{"compound": "tetragonal Al4Ga3Ba2Ge", "space_group": "P-4m2", "system": "(001) in-plane biaxial strain of +4.5%", "method": "PET-MAD-S 1.6 (machine-learned potential)", "cell volume per atom [Å³ per atom]": 24.1}
{"compound": "rhombohedral CuSiPS", "space_group": "R3m", "method": "MACE-MPA-0+D3(BJ) (machine-learned potential)", "formation energy [eV per atom]": -0.38}
{"compound": "tetragonal RhIr3La2Ge4", "space_group": "P-4m2", "system": "external pressure of 20 GPa", "method": "PET-OMat-S (machine-learned potential)", "cell volume per atom [Å³ per atom]": 17.1}
{"compound": "cubic MoRb4S4", "space_group": "P-43m", "system": "strained +2.4% in shear between [110] and [001]", "method": "DFT-PBEsol", "highest spin magnetic moment among all atomic sites [μ_B]": 1.339, "E_strain [meV atom⁻¹]": 0.383, "stress in shear [GPa]": 0.163}
{"compound": "orthorhombic Pd2Nb", "space_group": "Immm", "system": "+3% strain along [100], no Poisson relaxation", "method": "DFT-PBEsol", "density of states within about 0.2 eV of the Fermi energy [states/eV per atom]": 0.638, "mean Fermi speed [10⁵ m/s]": 5.067, "E_strain [meV atom⁻¹]": 12.56, "uniaxial stress (tension positive) [GPa]": 8.201}
{"compound": "tetragonal AlPt2Ti", "space_group": "P4/mmm", "method": "DFT-r2SCAN", "crystal density [g cm⁻³]": 13.07, "⟨d_NN⟩ [Å]": 2.664, "length of lattice vector a [Å]": 2.863, "unit-cell parameter c [Å]": 7.206, "average distance from the Pt site to its 13 nearest neighbors [Å]": 2.805}
{"compound": "tetragonal SiGe", "space_group": "P-4m2", "system": "(100) in-plane biaxial strain of +0.5%", "method": "GFN1-xTB (tight binding)", "cell volume per atom [Å³ per atom]": 23.3}
{"compound": "monoclinic AgNa2AsSeS3", "space_group": "Cm", "method": "MACE-MPA-0 (machine-learned potential)", "compression modulus [GPa]": 23}
{"compound": "monoclinic ReWS2Te2", "space_group": "Cm", "method": "HSE06+D3(BJ)", "density of states within about 0.4 eV of the Fermi energy [states/eV per atom]": 0.112}
{"compound": "triclinic Ru3AgNi2Pt2", "space_group": "P1", "method": "DFT-r2SCAN", "remark": "doubtful", "ΔE relative to the I4mm configuration [meV atom⁻¹]": -44.87}
{"compound": "36H-SiC", "system": "(0001) in-plane biaxial strain of +0.5%", "method": "Vashishta (force field)", "cell volume per atom [Å³ per atom]": 10.4, "expt.": "unstrained SiC (P3m1): volume 10.33 Å³/atom (diffraction)"}
{"compound": "tetragonal In3P2As", "space_group": "I-4m2", "method": "DFT-HSE06", "calculated electronic band gap [eV]": 1.02}
{"compound": "monoclinic AlMgCsP2", "space_group": "C2/m", "system": "lattice fixed to that of CsCdAlP2", "method": "DFT-PBEsol", "calculated lowest direct band-gap energy E_dir [eV]": 1.551}
{"compound": "monoclinic Zr2V2S5Se3", "space_group": "Pm", "method": "rev-vdW-DF2", "density of states within about 0.4 eV of the Fermi energy [states/eV per atom]": 0.541, "spin polarization near the Fermi level [%]": 62.28, "highest spin magnetic moment among all atomic sites [μ_B]": 1.071}
{"compound": "monoclinic Hg2ZnS3", "space_group": "Cc", "method": "DFT-HSE06", "calculated electronic band gap [eV]": 1.19}
{"compound": "monoclinic ZrTeSe4", "space_group": "C2/m", "method": "r2SCAN+D3(BJ)", "formation energy [eV per atom]": -0.78}
{"compound": "tetragonal CoGe2", "space_group": "I4/mcm", "method": "PET-OMat-S (machine-learned potential)", "Hill shear modulus [GPa]": 66.42, "isotropic Young's modulus in the Voigt–Reuss–Hill (VRH) scheme [GPa]": 169.5, "elastic constant C11 [GPa]": 255.1, "elastic constant C12 [GPa]": 72.26, "elastic constant C13 [GPa]": 62.74, "elastic constant C33 [GPa]": 232.2}
{"compound": "9R-BaGeO3", "method": "BLYP", "calculated lowest direct band-gap energy E_dir [eV]": 1.028}
{"compound": "tetragonal Ga2AlHf", "space_group": "P4/mmm", "method": "DFT-PBEsol", "lowest zone-centre optic mode frequency (negative when imaginary) [1/cm]": 111.6}
{"compound": "rhombohedral CS14", "space_group": "R-3m", "system": "external pressure of 3 GPa", "method": "r2SCAN+D3(BJ)", "remark": "doubtful", "electron band mass [m₀]": 1.25}
{"compound": "V2MoGe2", "space_group": "P4/mbm", "method": "r2SCAN+D3(BJ)-ATM", "formation energy [eV per atom]": -0.19}
{"compound": "cubic BiIn3Ag12", "space_group": "Im-3m", "system": "-3.6% strain applied along the [001] axis", "method": "DFT-r2SCAN", "remark": "doubtful: the k-mesh, or the interpolation on it, may be too coarse", "density of states within about 0.4 eV of the Fermi energy [states/eV per atom]": 0.296}
{"compound": "tetragonal CdLi2SiTe4", "space_group": "I-42m", "method": "DFT-PBEsol", "remark": "doubtful", "harmonic average of the effective mass of holes over crystal directions [m₀]": 0.369}
{"compound": "trigonal Ag2Mg2Sr3Sb4", "space_group": "P-3m1", "method": "PET-MAD-S 1.6 (machine-learned potential)", "lowest zone-centre optic mode frequency (negative when imaginary) [1/cm]": 40.98}
{"compound": "monoclinic Cd6S2SeTe3", "space_group": "Cm", "system": "(001) in-plane biaxial strain of +2%", "method": "DFT-PBEsol", "cell volume per atom [Å³ per atom]": 30.3}
{"compound": "NbRu3O8", "space_group": "C2/m", "system": "at 20 GPa", "method": "WC", "remark": "doubtful: it relaxed to a cell whose proportions differ from the given one's by over 8%", "density of states within about 0.4 eV of the Fermi energy [states/eV per atom]": 0.561}
{"compound": "cubic perovskite CrCaO3", "method": "PBEsol+SOC", "remark": "not the ground state", "net magnetization [μB per atom]": 0.36}
{"compound": "trigonal AlPSiS", "space_group": "P3m1", "method": "rSCAN", "electron band mass [m₀]": 0.56}
{"compound": "InBiSb2S3Te3", "space_group": "Pm", "method": "DFT (LDA)", "remark": "doubtful: the gap is so narrow that the bands may be inverted", "harmonic average of the effective mass of holes over crystal directions [m₀]": 0.412}
{"compound": "monoclinic NiGe2", "space_group": "C2/m", "method": "DFT-r2SCAN", "cell volume per atom [Å³ per atom]": 15.0}
{"compound": "tetragonal CrW3O12", "space_group": "I4mm", "system": "lattice fixed to that of W3MoO12", "method": "DFT-HSE06", "calculated electronic band gap [eV]": 0.51}
{"compound": "tetragonal FeLaMg2Ba", "space_group": "P4/mmm", "system": "chemically ordered, Pmmm", "method": "PBEsol+DMFT", "largest paramagnetic-state d-shell local moment at long times [μ_B]": 0.534, "largest unscreened (instantaneous) d-shell local moment [μ_B]": 1.769, "mass enhancement m*/m": 1.310}